Calculated properties

CsOs₂O₆ [Fd3̄m, cubic], pressurized to 9 GPa
functional: r²SCAN
volume: 13.8 Å³ per atom

Sc₂InGaO₆ [R3, rhombohedral], +0.5% equibiaxial strain in (0001)
functional: GGA-PBE
remark: doubtful
hole mass (harmonic mean over directions): 2.813 m_e

D023 ZrAl₃ [I4/mmm, tetragonal], +1.5% equibiaxial strain in (001)
functional: PET-MAD-S 1.6 (machine-learned potential)
volume: 17.7 Å³ per atom
measured: unstrained ZrAl3 (I4/mmm): volume 17.34 Å³/atom (diffraction)

C, sheet, +2.4% biaxial strain in its plane
functional: GGA-PBEsol
lowest optical phonon at the zone centre (negative if imaginary): 875.2 cm⁻¹

YScTa2O8 [P2], +1.5% uniaxial strain along [100]
functional: GGA-PBEsol
hole mass (harmonic mean over directions): 1.918 m_e

tetragonal BiOI [P4/nmm, tetragonal]
functional: optB88-vdW
calculated band gap: 1.34 eV
measured: band gap 1.89 eV

In₄TeS₃, sheet, +2% equibiaxial in-plane strain
functional: HSEsol
remark: doubtful
electron affinity: 3.73 eV

VHfCN [P4/mmm, tetragonal]
functional: GGA-PBEsol
formation energy: -1.00 eV per atom

HfZrNb₂O₈ [Pmm2, orthorhombic], +1% equibiaxial strain in (001)
functional: GGA-PBE
remark: doubtful: the average over energy may be far from the value at the Fermi level itself, and can even change the other way
density of states within about 0.4 eV of the Fermi level: 0.495 states/eV per atom

AgInSe₂ [P4/nmm, tetragonal], +1.5% equibiaxial strain in (001)
functional: GGA-PBEsol
remark: doubtful
energy relative to the unstrained cell: 2.242 meV/atom

Co₂PtNi₂ [R3m, rhombohedral], +3.6% equibiaxial strain in (112̄0)
functional: SevenNet-l3i5 (machine-learned potential)
energy relative to the unstrained cell: 24.61 meV/atom
mean in-plane stress, positive in tension: 9.302 GPa

SbGa₂N₂As [I4̄m2, tetragonal]
functional: GGA-PBE
density: 5.660 g/cm³
mean distance to the nearest neighbour: 2.217 Å
lattice constant a: 3.811 Å
lattice constant c: 14.71 Å
mean distance from the Sb site to its 4 nearest neighbours: 2.225 Å

Pb2SnTiO6 [Pmm2]
functional: SevenNet-l3i5 (machine-learned potential)
volume: 14.9 Å³ per atom

Ti₃Ta₃Al₂C₄ [P3̄m1, trigonal]
functional: MS2
calculated band gap: 0.00 eV

In₅N₂Sb₃ [R3m, rhombohedral]
functional: PET-OMat-S (machine-learned potential)
lowest optical phonon at the zone centre (negative if imaginary): 20.94 cm⁻¹

Ta₃W₃N₄ [P4mm, tetragonal], uniaxial strain ε = +2.25% along [001]
functional: optB88-vdW
density of states within about 0.2 eV of the Fermi level: 0.278 states/eV per atom
uniaxial stress, positive in tension: 8.709 GPa

Li₃PS₂Se₂ [Fmm2, orthorhombic], uniaxial strain ε = -3% along [001]
functional: HSE06@PBE
calculated band gap: 2.63 eV

HfTi₃Si₄ [Pm, monoclinic], -3% equibiaxial strain in (001)
functional: PET-MAD-S 1.6 (machine-learned potential)
energy relative to the unstrained cell: 25.80 meV/atom
mean in-plane stress, positive in tension: -9.341 GPa

LuNiFeO4 [R3m], +1.2% biaxial strain in the (0001) plane
functional: GGA-PBE
remark: doubtful
density of states within about 0.2 eV of the Fermi level: 0.677 states/eV per atom
spin polarisation near the Fermi level: -74.77 %

ScZnAlC₂ [P4̄m2, tetragonal], pressurized to 12 GPa
functional: GGA-PBEsol
volume: 12.2 Å³ per atom

MgCd5Se5Te [Cm]
functional: HSE06@PBE
calculated band gap: 1.42 eV

CdCl₂ [R3̄m, rhombohedral], +1.5% [0001]/[11̄00] shear strain
functional: PBE+D3(BJ)
energy relative to the unstrained cell: 0.104 meV/atom
shear stress: 0.084 GPa

Ti4CN3 [Pm-3m], -1% uniaxial strain along [110]
functional: GFN1-xTB (tight binding)
volume: 9.3 Å³ per atom

SnSi₃ [P4̄m2, tetragonal], uniaxial strain ε = +1.5% along [110]
functional: GFN1-xTB (tight binding)
remark: without LO-TO splitting
highest zone-center phonon frequency: 452 cm⁻¹